Compound; Space group; Case; Method; Result; expt.
HoVO4; I41/amd; -; rev-vdW-DF2; "isotropic modulus of rigidity 52.9 GPa; isotropic modulus of elasticity E 141 GPa; ν_iso 0.333; elastic stiffness constant C11 258 GPa; elastic stiffness constant C12 50.9 GPa; elastic stiffness constant C13 86.6 GPa"; C11 246.4 GPa
MgAgAs-type ErPdSb; -; -; RPBE; K_0 83 GPa; -
chalcopyrite ZnGeAs2; I-42d; -; HSEsol; calculated smallest direct gap 1.10 eV; band gap 1.15 eV
rock-salt CaS; Fm-3m; -; revPBE+D3; formation energy from the elements -2.3 eV atom⁻¹; formation enthalpy -480 kJ/mol (298 K)
zircon dysprosium orthovanadate; -; -; PBE+D3; volume 13 Å³/atom; volume 13.34 Å³/atom (diffraction)
inverse spinel cobalt gallate; Imma, no. 74; geometry: r2SCAN+U; G0W0 from r²SCAN+U; calculated VBM–CBM gap 2.7 eV; CoGa2O4 (spinel, Fd-3m): band gap 3.55 eV
alpha-caesium antimony chloride; P321, no. 150; -; SCAN; "lattice parameter a 7.596 Å; unit-cell parameter c 9.309 Å"; a = 7.633, c = 9.345 Å (diffraction)
CoF2; P42/mnm; -; HSE06; formation energy from the elements -2.5 eV atom⁻¹; formation enthalpy -666 kJ/mol (tetragonal)
orthorhombic GdScS3; Pnma, no. 62; -; PBE; calculated smallest direct gap 1.16 eV; band gap 2.1 eV (optical band gap)
monoclinic Li3NiCoMnO6; C2, no. 5; -; r²SCAN+U; calculated VBM–CBM gap 2.1 eV; -
orthorhombic mercury(II) sulfate (HgSO4); Pmn2_1, no. 31; -; r²SCAN+rVV10, corrected for spin-orbit coupling; formation energy from the elements -1.2 eV atom⁻¹; formation enthalpy -1.222 eV/atom (powder, standard thermochemical table)
pyrochlore yttrium dititanate; -; -; r²SCAN+D3; highest Γ phonon frequency (with NAC) 793 1/cm; -